Calculated properties

Within HSE, Sm4Ni3WO12 (space group P-1) is found to have an atomic volume of 11.9 A^3/atom. Within rev-vdW-DF2, K5Ag2Se2Cl3 (space group P-3m1) is found to have a formation enthalpy of -1.42 eV atom⁻¹. Within r²SCAN, KSnI3 (space group R-3) is found to have a modulus of rigidity of 3 GPa and an elastic modulus (E) of 8 GPa. LiEu2GaSn2 (space group P3m1) was studied in r2SCAN+rVV10 (remark: the magnetic order is undecided), where its net spin moment equals 2.33 μ_B/atom. Within r²SCAN, Li3Pd (space group Pm-3n) is found to have a ρ of 3.60 g/cm³, an energy relative to the most stable decomposition products of 28 meV/atom, a cohesive energy per atom of 2.45 eV atom⁻¹ and a N(EF) of 0.25 per eV per atom. DySBr (space group R-3m) was studied in GGA-PBE (remark: 4f moments left out), where its net spin moment equals 0.00 μ_B/atom. KSrIr4Si4 (space group P4/mmm) was studied in r²SCAN, where its net spin moment equals 0.00 μ_B/atom. Within r2SCAN+U+rVV10, Cs2CuMnCl6 (space group C2/m) is found to have a ρ of 3.66 g/cm³ and an energy relative to the most stable decomposition products of 6 meV/atom. Within r2SCAN+U, TlSr2MnO5 (space group Ima2) is found to have a formation enthalpy of -2.29 eV atom⁻¹. Ba2MoO4 (space group I4/mmm) was studied in r²SCAN, where its highest magnetic moment on any atom equals 0.91 Bohr magnetons, its magnetization equals 0.00 T, its magnitude of the spin polarization at the Fermi level equals 0.0 % and its E(lowest non-FM order) − E(FM) equals -59 meV per magnetic atom. half-Heusler ZrPtSn was studied in HSE, where its theoretical smallest direct gap equals 2.17 eV. Within r²SCAN, CsCuCdTe2 (space group I-4m2) is found to have an atomic volume of 32.5 A^3/atom. B4O5S (space group C2) was studied in GGA-PBE, where its formation enthalpy equals -2.06 eV atom⁻¹. Within r2SCAN+U, MnSb2O6 (space group P42/mnm) is found to have an atomic volume of 11.7 A^3/atom. When MnSb2O6 (P321) is measured, the volume is 11.75 Å³/atom (diffraction). Within r2SCAN+rVV10, BaSrAgSb (space group F-43m) is found to have a formation enthalpy of -0.82 eV atom⁻¹. Within r²SCAN, TmCo3B2 (space group P6/mmm) (remark: 4f moments left out) is found to have a highest magnetic moment on any atom of 0.58 Bohr magnetons, a magnetization of 0.05 T, a magnitude of the spin polarization at the Fermi level of 7 % and an E(lowest non-FM order) − E(FM) of -8 meV per magnetic atom. Within r²SCAN, YbPdIn2 (space group Cmcm) is found to have a modulus of rigidity of 29 GPa and an elastic modulus (E) of 78 GPa. Within r2SCAN+rVV10, Mg2FeH4 (space group Cmcm) is found to have a theoretical E_gap of 1.17 eV. Within DD-r2SCANH, K3NCl6 (space group C2/m) is found to have a bandgap difference (lowest direct − fundamental, DD-r2SCANH) of 0.00 eV. Within r²SCAN, MgTiRh6B (space group F-43m) is found to have a net spin moment of 0.00 μ_B/atom. Within GGA-PBEsol, ThCuGa (space group I4_1md) is found to have a ρ of 9.85 g/cm³ and a N(EF) of 1.14 per eV per atom. Within r²SCAN, Cr4Ni3PdAs4 (space group Pm) is found to have a highest magnetic moment on any atom of 3.25 Bohr magnetons, a magnetization of 0.86 T, a magnitude of the spin polarization at the Fermi level of 34 % and an E(lowest non-FM order) − E(FM) of 71 meV per magnetic atom. Ra11VO13 (space group P4/mmm) was studied in r2SCAN+U, where its formation enthalpy equals -2.64 eV atom⁻¹. Cs2NaLuCl6 (space group P-3m1) was studied in GGA-PBE, where its ρ equals 3.26 g/cm³, its energy relative to the most stable decomposition products equals 23 meV/atom and its cohesive energy per atom equals 3.67 eV atom⁻¹.